How well do first-principles methods describe Pu3Co (Cmcm)?

Density: calculated: r²SCAN 13.97 g/cm³ | expt.: 14.76 g/cm³ (orthorhombic, X-ray density)
Volume: calculated: r²SCAN 23.51 Å³/atom | expt.: 21.98 Å³/atom (diffraction)